r2SCAN predicts that Bi2La3S(10-12) in P-3m1, #164 has a surface energy of 0.50 J/m2.

r2SCAN predicts that Sr2NbO4Cl in Pbcm has an electronic permittivity by r2SCAN of 3.09.

r2SCAN predicts that Al15Ir24La8Ge in Cmm2, #35 has a volume of 17.5 Å³/atom.

r2SCAN+rVV10 predicts that Ti3Sc2Si4 in P21/c, #14 has a density of 3.91 g/cm³, an energy above competing phases of -33 meV/atom, a cohesive energy of 5.61 eV/atom and a states at Fermi level of 0.70 per eV per atom.

r2SCAN predicts that Nb2FeCo3 in P63/mmc has a largest atomic moment of 2.73 μB, a magnetisation of 0.00 T, a size of the spin polarisation at Fermi level of 0.00 % and a lead of parallel spins over the best other order of -7 meV per magnetic atom.

r2SCAN+rVV10 predicts that fcc In(111) has a work function of 3.96 eV. Experimentally, In (tetragonal, In type, I4/mmm) has a work function of 4.08 eV.

r2SCAN gives zabuyelite (Li2CO3) a calculated least direct gap of 5.93 eV. When it is measured, the optical gap is 7.5 eV (roughly, between 7.1 and 7.6 eV by the onset's assumed shape, at 295 K, by reflection electron energy loss spectroscopy).

r2SCAN gives NbZr2Si2(301) in P4/mbm, #127 a surface energy of 2.38 J/m2.